Computed values

BLYP gives Mg5SSe4 (I4/mmm) (+1.5% (001) biaxial strain, out-of-plane dimension fixed) an energy relative to the unstrained cell of 4.032 meV/atom and a mean in-plane stress, positive in tension of 1.887 GPa. HSE06 predicts that TiWNbC3 (P3m1) has a calculated band gap of 0.00 eV. HSE06 gives HfPtGe2 (P4/nmm) a density of states within about 0.2 eV of the Fermi level of 0.381 states/eV per atom, a shear modulus (Hill average) of 66.30 GPa, a Young's modulus (Hill average) of 171.1 GPa, an elastic constant C11 of 189.9 GPa, an elastic constant C12 of 89.57 GPa and an elastic constant C13 of 115.6 GPa. r2SCAN predicts that Ti6TaMoGe4 (C2/m) (remark: without LO-TO splitting) has a top optical phonon of 321 cm⁻¹. r²SCAN+SOC gives Ca2IrInN (P4/mmm) a density of states within about 0.4 eV of the Fermi level of 0.451 states/eV per atom. PET-OMat-S (machine-learned potential) gives Pd4Mg3In5 (P-43m) a longitudinal speed of sound in a polycrystal of 3.365 km/s, a transverse speed of sound in a polycrystal of 1.066 km/s and an elastic Debye temperature of 128.9 K. PBEsol predicts that La5YSc2O12 (P1) (remark: doubtful) has a hole mass (harmonic mean over directions) of 2.119 m_e. r²SCAN+SOC gives CaZn2GaSi (I-4m2) an energy of formation of -0.30 eV per atom. Measurements on GaP (F-43m) find a volume of 20.24 Å³/atom (diffraction). LDA predicts that GaP (P-6m2) has a volume of 16.9 Å³ per atom. HSE06 gives Hg4SnS4Te (R3m) an energy of formation of -0.08 eV per atom. As measured, Pd (Fm-3m) has a Young's modulus of 117 GPa (cold worked). As measured, Pd (fcc, Fm-3m) has a shear modulus of 43.6 GPa, a Poisson's ratio of 0.394 and a longitudinal speed of sound of 4540 m/s, or 4.54 km/s (293 K). PBEsol gives dhcp Pd (P63/mmc) a mean Fermi velocity of 2.376 10⁵ m/s, a shear modulus (Hill average) of 49.08 GPa, a Young's modulus (Hill average) of 136.4 GPa, an energy relative to the fcc structure of 12.91 meV/atom, a Poisson's ratio (Hill average) of 0.389 and a longitudinal speed of sound in a polycrystal of 4.736 km/s. SCAN gives MgScNO (P4/mmm) (+1.2% uniaxial strain along [001]) a volume of 10.6 Å³ per atom. r2SCAN gives Sr3InO (Pm-3m) a lattice constant a of 5.201 Å, a density of 4.646 g/cm³ and a mean distance to the nearest neighbour of 2.816 Å. HSE06 gives ScZrRuCo (P4mm) (biaxial ε∥ = +1.2%, (100) plane) a volume of 16.4 Å³ per atom. DD-r²SCANH gives Ag2PtF6 (R-3) a calculated smallest direct gap of 6.236 eV. PBEsol predicts that HgZnS2 (Pna21) has a calculated band gap of 0.65 eV. LDA predicts that Ni6AlSi (P4/mmm) has a density of states within about 0.2 eV of the Fermi level of 0.997 states/eV per atom and a largest spin moment on one atom of 0.002 μB. PET-OMat-S (machine-learned potential) predicts that LaOsSi3 (I4mm) (remark: without LO-TO splitting) has a top optical phonon of 385 cm⁻¹. AM05 predicts that LaPtGe2Sn (I4mm) has a density of states within about 0.2 eV of the Fermi level of 0.281 states/eV per atom. r2SCAN gives RbK2Cu3As2 (R-3m) a mean electronic relative permittivity of 6.936 and a long-wavelength refractive index (mean over directions) of 2.634. r²SCAN+rVV10 gives NiPt5Fe2 (I4/mmm) (biaxial ε∥ = -1.2%, (001) plane) a net moment of 1.22 μB per atom. HISS gives Ga5P4Sb (R3m) a calculated band gap of 0.88 eV. LDA predicts that InGeTe (R-3m) has an energy of formation of -0.16 eV per atom. PBEsol gives Ga2SbB2P5 (Cm) (in the Ga2AlB2P5 lattice) (remark: without LO-TO splitting) a top optical phonon of 721 cm⁻¹.